Computed values

DFT-PBEsol run on tetragonal Fr2 H4 Ni1 [I4/mmm] finished: reflectance at 589 nm = 12.62 %, refractive index at a wavelength of 589 nm = 2.062, absorption index k at 589 nm = 0.252, refractive index at a wavelength of 193 nm = 1.712, absorption index k at 193 nm = 0.762
vdW-DF-C09 run on cubic SrTiO3 [Pm-3m] finished: electron band mass = 0.54 mₑ; vs observed: electron mass = 1.5 mₑ (a cyclotron mass, at a low temperature, by quantum oscillations, on electron-doped single crystals)
DFT (LDA) run on RbFeI3 [P63/mmc], spins up-down-up-down finished: total magnetic moment per atom = 0.00 Bohr magnetons per atom
r2SCAN0 run on orthorhombic CZSiS (Cu2ZnSiS4) [Ama2] finished: theoretical lowest direct bandgap = 3.381 eV; vs observed: Cu2ZnSiS4 (wurtz-stannite, Pmn21): smallest direct gap = 3.48 eV (single crystal, E parallel to c, extrapolated to 0 K, piezoreflectance)